First-principles data

Sr2Pt4Si3 (C2, No. 5), neutral He in an interstitial position, 36-atom supercell, elemental reference states by PET-MAD-S 1.6 (machine-learned potential) (remark: doubtful: the cell, or its vacuum, may be too small for this result) -> E_form 1.44 eV
Pd12In3Sn (P4/mmm, No. 123), Ge-for-In substitution (site 1 of 2), 1/6 substitution by r²SCAN+D3(BJ)-ATM -> substitution energy E_sub 0.56 eV
RhPt4Al5 (110) surface (P4/m, No. 83), t_film = 9.5 Å by HSE06 -> work function 4.51 eV
RbGaCr2O8 (C2/m, No. 12), Ca-for-Rb substitution, 1/4 substitution by HISS -> theoretical largest gap near E_F 2.506 eV, theoretical energy separation between the highest filled and lowest empty states 0.380 eV, net spin magnetic moment per cell 1 Bohr magnetons, largest local spin magnetic moment μ_spin 0.517 Bohr magnetons
HfZrRuRh (F-43m, No. 216), neutral Hf on the Zr site, 32-atom supercell, elemental reference states by r²SCAN+SOC (remark: doubtful: it includes the strain energy of another functional's geometry) -> E_form -0.23 eV
MnRh4CuGa2 (P4/mmm, No. 123), neutral vacancy on the Ga sublattice (site 1 of 2), 32-atom supercell, elemental reference states by PET-OMat-S (machine-learned potential) (remark: not the ground state) -> E_form 3.36 eV
SrAs3 (C2/m) by r2SCAN -> lattice parameter along the a axis 9.653 Å, unit cell dimension b 7.720 Å, cell parameter along the c axis 5.937 Å, interaxial angle β in the conventional cell 112.8 deg [expt.: a = 9.61 Å (quoted crystal data, on the paper's own axes)]
VCo2Pt (P4/mmm, No. 123), neutral vacancy on the vanadium sublattice, 32-atom supercell, elemental reference states by r2SCAN (remark: doubtful) -> E_form 2.09 eV
TiRh (010) surface (Cmcm, No. 63), t_film = 9.3 Å by HSE06 (remark: doubtful: it includes the strain energy of another functional's geometry) -> specific surface energy 1.94 J/m^2
HfGeO4 (C2/c, No. 15), N-for-O substitution, 1/16 substitution by PBEsol (remark: doubtful: it relaxed to a cell whose proportions differ from the given one's by over 8%) -> substitution energy E_sub 4.82 eV
ordered Hf0.6Ti0.4S2 (C2/m, No. 12), nanosheet, N = 2 layers by r²SCAN+D3(BJ) -> energy of cleavage 0.39 J/m^2
Cs2NaTlF6 (Fm-3m, No. 225), O-for-F substitution, x_O = 16.7% by PBEsol -> theoretical largest gap near E_F 3.046 eV, theoretical energy separation between the highest filled and lowest empty states 0.000 eV
Ti2ZnSn (I4/mmm), (100) surface, 4.0 Å film by rev-vdW-DF2 -> theoretical band gap 0.00 eV
Ir5Pt (100) surface (Cmmm, No. 65), t_film = 7.7 Å by MS-B86bl -> work function 5.56 eV
ordered HgSe0.2Te0.8 (Cm, No. 8), Cd-for-Hg substitution (site 5 of 5), 1/15 substitution by HSE06 (remark: doubtful: it includes the strain energy of another functional's geometry) -> substitution energy E_sub -0.59 eV
Sc3PdAg3O8 (C2/m, No. 12), Hg-for-Ag substitution (site 2 of 2), 1/6 substitution by HSE06 -> theoretical largest gap near E_F 1.024 eV, theoretical energy separation between the highest filled and lowest empty states 0.000 eV, net spin magnetic moment per cell 1 Bohr magnetons, largest local spin magnetic moment μ_spin 0.353 Bohr magnetons
Na2SrCoO4 (I-4, No. 82) by r2SCAN (remark: doubtful) -> reciprocal of the direction-averaged inverse hole effective mass 3.278 mₑ
Ga4Bi3SbS8 (R-3m, No. 166) by r2SCAN -> ΔH_f -0.29 eV atom⁻¹
BaMgAuZn (R3m), (11-20) surface, 4.7 Å film by r²SCAN+SOC -> work function 2.53 eV
alpha-PbO2 (Pbcn, No. 60), Al-for-Pb substitution, 1/8 substitution by M06-SX -> theoretical largest gap near E_F 1.113 eV, theoretical energy separation between the highest filled and lowest empty states 1.113 eV, net spin magnetic moment per cell 1 Bohr magnetons, largest local spin magnetic moment μ_spin 0.469 Bohr magnetons [expt.: undoped PbO2 (β, P42/mnm): optical gap 1.7 eV]
Li2CuAs (Cmcm, No. 63) by HSE06 (remark: doubtful) -> theoretical band gap 0.48 eV
MgCu3Ga2 (P63/mmc, No. 194) by HSE06 -> N(E) within ~0.4 eV of E_F 0.236 states/eV per atom
ScAuIn (10-10) surface (P63/mmc, No. 194), t_film = 16.5 Å by PBEsol -> N(E) within ~0.2 eV of E_F 0.612 states/eV per atom
Pb3S2Te (010) surface (C2/c, No. 15), t_film = 19.5 Å by BLYP -> ionization potential (IP) 4.41 eV
K4AgAu3C8 (Fmmm, No. 69) by LDA (remark: doubtful: it includes the strain energy of another functional's geometry) -> E_mix (ref. KAgC2 and KAuC2, both P42/mmc) -3.239 meV/atom
YbZnPb (10-10) surface (P63mc, No. 186), t_film = 16.3 Å by r2SCAN (remark: doubtful) -> specific surface energy 1.05 J/m^2
In2SnTeO8 (Cmmm, No. 65), Bi-for-Sn substitution, 1/4 substitution by r²SCAN+rVV10 -> substitution energy E_sub 2.91 eV
Ba2Pt5Ga4 (Fmmm, No. 69) by HSEsol -> N(E) within ~0.4 eV of E_F 0.296 states/eV per atom
CuAgIn2Te4 (Pm, No. 6) by r2SCAN -> N(E) within ~0.4 eV of E_F 0.145 states/eV per atom, E_mix (ref. CuInTe2 and AgInTe2, both R3m) 0.367 meV/atom
CrNiF6 (R-3), Cl substituting for F, 1 in 24 by PBEsol -> net spin magnetic moment per cell 0.000 Bohr magnetons, largest local spin magnetic moment μ_spin 1.786 Bohr magnetons
LiSnS2 (R-3m, No. 166), neutral vacancy on the Li sublattice, 28-atom supercell, elemental reference states by PET-MAD-S 1.6 (machine-learned potential) -> E_form 1.80 eV
PdPt2Zn2O8 (C2, No. 5) by r2SCAN -> ΔH_f -0.91 eV atom⁻¹